First-principles data

Sc4AlN5 (space group I4/mmm, No. 139); PBE; VRH shear modulus G: 155.8 GPa; E_Hill: 371.5 GPa; c11: 417.2 GPa; c12: 63.31 GPa; c13: 116.5 GPa; c33: 382.4 GPa
CsRbTiCl6 (space group F-43m); PBE; frequency of the lowest Γ-point optical mode (negative values denote imaginary frequencies): 34.44 cm-1; average ε∞: 3.014; static refractive index n(0) averaged over directions: 1.736; optical birefringence (extraordinary minus ordinary): 0.000
GaAlAsSb (space group P3m1); PBE+D3(BJ) (remark: without LO-TO splitting); highest optical phonon frequency at Γ: 327 cm-1
VMo3Ge4Si4 (space group Imm2), +2.4% biaxial strain in the (001) plane; SevenNet-0 (machine-learned potential); strain-induced change in total energy: 13.76 meV atom⁻¹; mean in-plane stress σ∥ (positive = tensile): 6.243 GPa
scheelite-type hafnium germanate; GLLB-SC; CBM effective mass: 0.49 m_e
La2Cu2Mg (space group P4/mbm, No. 127); PBE+D3; density of states within about 0.2 eV of the Fermi energy: 0.934 states/eV per atom
Mn2NiGaN (space group P4/mmm, No. 123), +5.4% shear, axes [001] and [100]; PW91; net spin moment: 0.65 Bohr magnetons per atom
La2ScInO6 (space group P21/c, No. 14), +2.4% biaxial strain parallel to (001); HSEsol; calculated band gap: 5.65 eV
1T-SnSe2 (space group P-3m1); revPBE+D3(BJ); calculated band gap: 0.26 eV; vs observed: band gap = 1.0 eV
LiCaFeF6 (space group P-31c); PBE+U; lattice parameter along the a axis: 5.192 angstrom; cell length c: 9.906 angstrom; vs observed: a = 5.129, c = 9.777 Å (trigonal)
Co2NiSi6 (space group P-3m1, No. 164); MACE-MPA-0 (machine-learned potential); ΔEf: -0.46 eV per atom
Co (space group Fm-3m), at 10 GPa; PET-OMat-S (machine-learned potential); V/N: 9.8 Å^3/atom; vs observed: Co (Fm-3m) at ambient pressure: volume = 11.13 Å³/atom (diffraction)
Pb2FeNbO6 (space group Pmm2); PET-OMat-S (machine-learned potential); VRH shear modulus G: 23.87 GPa; E_Hill: 62.54 GPa; Poisson's ratio (Voigt–Reuss–Hill average): 0.310; vL (polycrystal): 3.393 km s⁻¹; polycrystalline transverse sound velocity: 1.780 km s⁻¹; Debye temperature (elastic): 242.9 K
La2CuGa (space group P4/mmm, No. 123); revPBE+D3(BJ); density of states within about 0.2 eV of the Fermi energy: 0.933 states/eV per atom; mean Fermi speed: 3.133 10⁵ m/s
shandite-type Co3Sn2S2, alternating spin-up and spin-down (0001) planes; PBE; calculated density: 7.200 g/cm³; average nearest-neighbor distance: 2.314 angstrom; vs observed: Co3Sn2S2 (rhombohedral, R-3m): density = 7.29 g/cm³ (123 K, calculated from X-ray cell)
Ga2AlP2As (space group P3m1, No. 156), (0001) biaxial strain, ε∥ = -3.6%, ε⊥ = 0; PBE; calculated smallest direct gap: 1.625 eV
In2GaAlP4 (space group P3m1); MACE-MPA-0 (machine-learned potential); V/N: 23.7 Å^3/atom
SrTi2GeO6 (space group P4/mmm, No. 123), under 4 GPa; B3LYP; calculated band gap: 3.75 eV
cadmium(II) chloride, 2D slab, biaxially strained in plane by +0.8%; LDA; electron affinity: 4.07 eV
chromium ditelluride, 2D slab, uniaxial ΔL/L0 = +2% along the in-plane direction orthogonal to a shortest lattice vector; CHGNet 0.3.0 (machine-learned potential); strain-induced change in total energy: 0.537 meV atom⁻¹; 2D uniaxial stress σ (positive in tension): 0.207 N/m
wakefieldite (yttrium orthovanadate); PBEsol; lattice parameter along the a axis: 7.108 angstrom; cell length c: 6.246 angstrom; calculated density: 4.290 g/cm³; average nearest-neighbor distance: 1.806 angstrom; min. V–1NN distance: 1.710 angstrom; distance from V to its farthest first-shell neighbor: 1.710 angstrom; vs observed: a = 7.123, c = 6.291 Å (zircon), density = 4.22 g/cm³ (298 K)
Li2TaNbO6 (space group C2, No. 5), +2% biaxial strain parallel to (100); LDA (remark: doubtful); CBM effective mass: 2.96 m_e
ScGe2SbTe5 (space group P3m1); PBE0; calculated band gap: 1.26 eV
BaMn2Sb2 (space group I4/mmm, No. 139); PBEsol; highest spin moment of any atom: 3.512 μB; vs observed: ordered moment = 3.83 μB (for Mn, at 6 K, by neutron diffraction, on a single crystal)